r2SCAN meta-GGA run on Li6BiAs (space group P4/mmm) finished: bulk modulus = 35 GPa
GGA-PBE run on 4H-GeC, initial symmetry P63mc, configuration 1 (remark: doubtful: it includes the strain energy of another functional's geometry) finished: energy of formation = 0.40 eV/atom
DFT-LDA run on SnGeSi2O8 (space group Pm) (remark: doubtful: it includes the strain energy of another functional's geometry) finished: energy of formation = -2.48 eV/atom
PBE+rVV10L run on Mn2As (space group P4/nmm), opposite spins on successive (110) layers (remark: doubtful: it includes the strain energy of another functional's geometry) finished: energy relative to the ferromagnetic start = -52.69 meV per Mn atom
SevenNet-l3i5 (machine-learned potential) run on In2BiSe4 (space group P4/nnc) finished: energy of formation = -0.48 eV/atom
GFN1-xTB (tight binding) run on WMoS3Se (space group P3m1) (remark: doubtful: it relaxed to a cell whose proportions differ from the given one's by over 8%) finished: volume = 17.7 Å³/atom
WC run on B2 AlNi (space group Pm-3m), (111) biaxial strain, ε = +1.5% finished: density of states within about 0.2 eV of the Fermi level = 0.434 states/eV per atom, mean Fermi velocity = 7.139 10⁵ m/s
rSCAN run on In2AlGaAs4 (space group Pm), (010) biaxial strain, ε = +2.25% (remark: doubtful: so small a gap may close between the k-points) finished: calculated band gap = 0.02 eV
PBEsol+SOC run on RuNiAl2 (space group P4/mmm) finished: density of states within about 0.2 eV of the Fermi level = 0.355 states/eV per atom, mean Fermi velocity = 5.209 10⁵ m/s
GGA-PBE run on beta-FeB, (001) biaxial strain, ε = -1.2% finished: lattice constant a = 5.345 Å, lattice constant b = 2.911 Å, lattice constant c = 4.035 Å, density = 7.053 g/cm³, mean distance to the nearest neighbour = 1.951 Å, shortest distance from B to its first shell of neighbours = 1.783 Å; vs expt.: FeB (Pnma): a = 5.493 Å (polycrystal, XRD, on the paper's own axes); unstrained FeB (Pnma): density = 6.75 g/cm³
GGA-PBEsol run on MgZnSn2Sb4 (space group I-4) finished: volume = 32.7 Å³/atom
HSE06@PBE run on GaBAs2 (space group P-4m2) finished: calculated band gap = 1.06 eV
GGA-PBE run on TaNbVN3 (space group P-6), (0001) in-plane biaxial strain of -4.5%, no out-of-plane cell relaxation finished: calculated band gap = 0.00 eV
GGA-PBE run on Na3VAs2Cl2 (space group Fmm2) finished: density = 2.379 g/cm³, mean distance to the nearest neighbour = 2.462 Å, lattice constant a = 8.465 Å, lattice constant b = 9.319 Å, lattice constant c = 12.06 Å, mean distance from the As site to its first shell of neighbours = 2.236 Å
HSE06 hybrid DFT run on Ba2LaSbO6 (space group C2/m) finished: calculated band gap = 5.73 eV
GGA-PBE run on alpha-quartz GeO2 (space group P3221) finished: volume = 14.4 Å³/atom; vs expt.: volume = 13.54 Å³/atom (298 K, diffraction)